DFT results

With PBE+D3, we obtain for monoclinic ordered SnS1.5Se0.5 [Cm, No. 8] a volume of 24 Å³/atom. Calculations on orthorhombic ordered Ta1.5Nb0.5O5 [Pmm2, No. 25] (-1% (100) biaxial strain) with DFT (PBEsol) yield a volume of 12 Å³/atom. Calculations on matlockite-type BaFCl [P4/nmm, No. 129] (pressurized to 3 GPa) with PET-OMAD-S+D3(BJ) (machine-learned potential) yield a volume of 21 Å³/atom. When BaFCl (P4/nmm) at ambient pressure is measured, the volume is 23.25 Å³/atom (diffraction). With DFT (PBEsol), we obtain for monoclinic CoNiAu2Sn4 [C2/m, No. 12] (-4.5% (001) biaxial strain) a volume of 18 Å³/atom. With DFT (PBEsol), we obtain for trigonal SnZn3O4 [P3m1, No. 156] (pressurized to 2 GPa) a volume of 13 Å³/atom. With DFT (PBEsol), we obtain for rutile-type SiO2 (-3.6% strain applied along the [110] axis) a volume of 8 Å³/atom. In experiments on unstrained SiO2 (P42/mnm), the volume is 7.75 Å³/atom (diffraction). Calculations on tetragonal Tl2Ba2CuO6 [I4/mmm, No. 139] (-1.5% (100) biaxial strain) with PET-OMAD-S (machine-learned potential) yield a volume of 15 Å³/atom. Measurements on unstrained Tl2Ba2CuO6 (Cmce) find a volume of 15.87 Å³/atom (diffraction). With WC, we obtain for FeAu3 [Pm-3m] (remark: not the ground state) a volume of 16 Å³/atom. Calculations on rhombohedral SbScAl2O6 [R3, No. 146] with SevenNet-0 (machine-learned potential) yield a volume of 11 Å³/atom. Calculations on HfTi2Ni3Sn3 [Imm2] (+0.8% uniaxial strain along [001]) with SevenNet-0+D3(BJ) (machine-learned potential) yield a volume of 18 Å³/atom. Calculations on orthorhombic Co4GaGe3 [Pmc2_1, No. 26] (pressurized to 6 GPa) with DFT (PBE) yield a volume of 13 Å³/atom. Calculations on tetragonal SnSi2 [I4_1/amd, No. 141] with SevenNet-0 (machine-learned potential) (remark: doubtful: it relaxed to a cell whose proportions differ from the given one's by over 8%) yield a volume of 21 Å³/atom. With DFT (PBEsol), we obtain for ferroelectric orthorhombic ZrO2 (+2.4% strain applied along the [100] axis) a volume of 11 Å³/atom. When unstrained ZrO2 (Pca21) is measured, the volume is 11.28 Å³/atom (diffraction). Calculations on reidite (ZrSiO4) [I41/a] (-1% biaxial strain in the (100) plane) with DFT (PBEsol) yield a volume of 10 Å³/atom. Measurements on unstrained ZrSiO4 (I41/a) find a volume of 9.81 Å³/atom (diffraction). With PET-OMAD-S (machine-learned potential), we obtain for VMoC2 [P4/mmm] a volume of 10 Å³/atom. With DFT (PBEsol), we obtain for orthorhombic ZnIn2O4 [Pnma, No. 62] (pressurized to 3 GPa) a volume of 13 Å³/atom. With CHGNet 0.3.0 (machine-learned potential), we obtain for cubic Ba2TiMoO6 [Fm-3m, No. 225] a volume of 14 Å³/atom. Calculations on CoNi3Ge2Si2 [Pm] (+1% biaxial strain in the (001) plane) with SevenNet-l3i5 (machine-learned potential) yield a volume of 13 Å³/atom. With DFT (PBE), we obtain for NiAs-type MoN [P63/mmc] (-4.5% uniaxial strain along [1-100]) a volume of 10 Å³/atom. As measured, unstrained MoN (P63mc) has a volume of 10.01 Å³/atom (diffraction). With MACE-MPA-0+D3(BJ) (machine-learned potential), we obtain for Al4HfTiO10 [Amm2] a volume of 11 Å³/atom. Calculations on anatase (TiO2) (-3% (110) biaxial strain) with DFT (LDA) yield a volume of 11 Å³/atom. In the lab, unstrained TiO2 (I41/amd) shows a volume of 11.36 Å³/atom (diffraction). With DFT (PBEsol), we obtain for double perovskite K2AgSbCl6 a volume of 29 Å³/atom. Calculations on γ-InSe [R3m, No. 160] (-1.6% strain applied along the [11-20] axis) with PBE+D3(BJ) yield a volume of 29 Å³/atom. Calculations on cubic AuCl [Fm-3m, No. 225] with DFT (PBEsol) yield a volume of 20 Å³/atom. Calculations on SnHfGe2 [P-4m2] with DFT (PBEsol) yield a volume of 29 Å³/atom. Calculations on YNb [Pm-3m] with LAK yield a volume of 25 Å³/atom. Calculations on cubic PbTiO3 [Pm-3m] (started as Pm-3m) with DFT (LDA) yield a volume of 12 Å³/atom. Measurements on PbTiO3 (P4mm) find a volume of 12.67 Å³/atom (158 K, diffraction). With PET-OMAD-S (machine-learned potential), we obtain for rhombohedral AgInTe2 [R3m, No. 160] (-0.8% (11-20) biaxial strain) a volume of 26 Å³/atom. Experimentally, unstrained AgInTe2 (I-42d) has a volume of 33.02 Å³/atom (diffraction). With DFT (LDA), we obtain for Sn3Si5 [C2/c] (-2.4% uniaxial strain along [100]) a volume of 24 Å³/atom. With DFT (LDA), we obtain for L12 PtNi3 [Pm-3m] a volume of 11 Å³/atom. Calculations on monoclinic ordered Sc0.125Al0.875N [Cm, No. 8] with DFT (PBEsol) yield a volume of 11 Å³/atom. With PET-OMat-S (machine-learned potential), we obtain for tetragonal ordered PdGe0.5Si0.5 [P4/mmm, No. 123] a volume of 15 Å³/atom.